Calculated properties

| compound | symmetry | system | expt. | theory | remark | result |
|---|---|---|---|---|---|---|
| MgAg2Cd | #225 | - | - | DFT (PBEsol) | - | c44 58.84 GPa; Poisson's ratio (Hill) 0.369 |
| antifluorite Mg2Sn | Fm-3m | +1% biaxial strain in the (001) plane | - | PW91+SOC | - | average DOS within approximately ±0.2 eV of the Fermi level 0.095 states/eV per atom |
| In2PAs | P-4m2 | - | - | DFT (PBEsol) | - | theoretical density 5.202 g/cc; avg. NN distance rNN 2.584 Å; a-axis length 4.234 Å; lattice constant c 11.95 Å; mean bond length between the In site and its 4 nearest neighbours 2.591 Å |
| zinc-blende AlP | F-43m | - | - | PBE+D3(BJ) | - | mean atomic volume 20.2 A^3/atom |
| fergusonite LaNbO4 | - | - | - | PET-OMAD-S (machine-learned potential) | - | arithmetic mean of the Voigt and Reuss shear moduli 34.95 GPa; Young's modulus E in the Hill approximation 95.34 GPa; Poisson's ratio (Hill) 0.364; aggregate compressional wave velocity VP 5.281 km/s; speed of sound (shear waves, polycrystal) 2.441 km/s; elastic-constant Debye temperature TD 340.0 K |
| epsilon-Ti2N | P42/mnm | +1.2% biaxial strain in the (001) plane | - | DFT (PBE) | - | average DOS within approximately ±0.2 eV of the Fermi level 0.494 states/eV per atom; strain energy per atom 4.560 meV/atom; average in-plane stress (tensile positive) 5.043 GPa |
| Ta2AsP | #187 | - | - | DFT (PBEsol) | - | compression modulus 201 GPa |
| Rb4Br3F | #221 | - | - | PET-OMAD-S (machine-learned potential) | - | mean atomic volume 37.0 A^3/atom |
| CaF2 | #225 | - | highest zone-centre phonon 323 cm⁻¹ (fluorite, single crystal, 300 K, Raman spectroscopy) | DFT (PBE) | without LO-TO splitting | highest Γ-point phonon frequency 316 1/cm |
| WVN2 | #187 | - | - | PET-OMAD-S (machine-learned potential) | - | compression modulus 337 GPa |
| rutile-type OsO2 | - | +1% biaxial strain in the (001) plane | - | DFT (PBEsol) | - | relative change in the (001) interplanar spacing -0.682 % |
| FeAg | #123 | - | - | DFT (PBE) | - | magnetic moment 1.43 μB per atom |
| Cs2AgBiBr6 | Fm-3m | - | Cs2AgBiBr6 (Fm-3m): smallest direct gap 2.5 eV (film, optical absorption) | MS2 | - | calculated lowest direct band-gap energy E_dir 2.469 eV |
| HfVNb2N4 | #187 | - | - | PET-MAD-S 1.6 (machine-learned potential) | - | arithmetic mean of the Voigt and Reuss shear moduli 178.8 GPa; Young's modulus E in the Hill approximation 436.3 GPa; c11 514.4 GPa; c12 163.4 GPa; c13 97.66 GPa; c33 594.4 GPa |
| TiNi2Sn | #225 | at 4 GPa | TiNi2Sn (Heusler, Fm-3m) at ambient pressure: band gap 0 eV (a metal, no gap) | DFT-LDA | - | calculated energy band gap 0.00 eV |
| InAlN2 | #160 | -0.5% biaxial strain in the (0001) plane | - | PET-MAD-S 1.6 (machine-learned potential) | - | mean atomic volume 12.8 A^3/atom |
| NiGa2 | P-3m1 | - | - | DFT (PBEsol) | - | theoretical density 7.925 g/cc; avg. NN distance rNN 2.453 Å; a-axis length 2.837 Å; lattice constant c 5.955 Å; mean bond length between the Ga site and its 3 nearest neighbours 2.453 Å |
| GaBAs2 | P-4m2 | +1% biaxial strain in the (001) plane | - | DFT (PBEsol) | - | strain energy per atom 1.827 meV/atom; average in-plane stress (tensile positive) 1.715 GPa |
| AlBN2 | P3m1 | -1.5% uniaxial strain along [1-100] | - | DFT (PBE) | doubtful | electron effective mass m* 0.51 m_e |
| BaAl4 | #139 | - | a = 4.566 Å (BaAl4 type), density 3.54 g/cm³ (X-ray density) | DFT (PBEsol) | - | a-axis length 4.519 Å; lattice constant c 11.22 Å; theoretical density 3.554 g/cc; avg. NN distance rNN 2.834 Å |
| B1 KCl | - | - | volume 31.08 Å³/atom (298 K, diffraction) | DFT (PBEsol) | - | mean atomic volume 30.5 A^3/atom |
| TaGa3 | #139 | on the lattice of TaAl3 | - | DFT (PBEsol) | - | average DOS within approximately ±0.2 eV of the Fermi level 0.214 states/eV per atom; arithmetic mean of the Voigt and Reuss shear moduli 83.19 GPa; Young's modulus E in the Hill approximation 206.5 GPa; c11 223.7 GPa; c12 93.41 GPa; c13 73.68 GPa |
| AgTiS2 | P-3m1 | - | - | r2SCAN meta-GGA | - | average DOS within approximately ±0.2 eV of the Fermi level 0.650 states/eV per atom; mean Fermi velocity ⟨vF⟩ 3.203 10⁵ m/s; directionally averaged bare plasma frequency 3.511 eV; basal-plane Drude plasma energy ħω_p 4.106 eV; ħω_p,c 1.802 eV; direction-averaged ρλ 14.49 10⁻¹⁶ Ω m² |
| diamond-cubic Ge | Fd-3m | at 2 GPa | Ge (Fd-3m) at ambient pressure: volume 22.64 Å³/atom (298 K, diffraction) | DFT-LDA | - | mean atomic volume 22.2 A^3/atom |
| cubic SrCl2 | - | at 1.5 GPa | SrCl2 (Fm-3m) at ambient pressure: band gap 7.5 eV | revPBE+D3 | - | calculated lowest direct band-gap energy E_dir 6.053 eV |
| hcp Cd | #194 | +1.5% biaxial strain in the (10-10) plane | - | DFT (PBE) | - | mean Fermi velocity ⟨vF⟩ 12.13 10⁵ m/s; directionally averaged bare plasma frequency 8.130 eV; direction-averaged ρλ 10.65 10⁻¹⁶ Ω m²; average in-plane stress (tensile positive) 1.463 GPa |
| SrS | #225 | on the lattice of BaS | unstrained SrS (rock salt, Fm-3m): band gap 4.3 eV (indirect) | r2SCANh | - | calculated energy band gap 3.73 eV |
| RuCoSi2 | #123 | - | - | r2SCAN meta-GGA | - | mean atomic volume 11.4 A^3/atom |
| MgZn2Se3 | I-4m2 | - | - | DFT (PBEsol) | - | zero-frequency electronic refractive index (directional average) 2.529 |
| Ca3BN3 | #123 | -2.4% biaxial strain in the (001) plane | - | DFT (PBEsol) | - | arithmetic mean of the Voigt and Reuss shear moduli 32.73 GPa; Young's modulus E in the Hill approximation 88.61 GPa; c11 206.5 GPa; c12 61.58 GPa; c13 57.98 GPa |
| CoTi3 | #123 | - | - | DFT (PBEsol) | - | compression modulus 144 GPa |
| InAl2N3 | #119 | -4.5% biaxial strain in the (001) plane, other dimensions held | - | optB88-vdW | doubtful | mh* (harmonic average over directions) 0.585 m_e |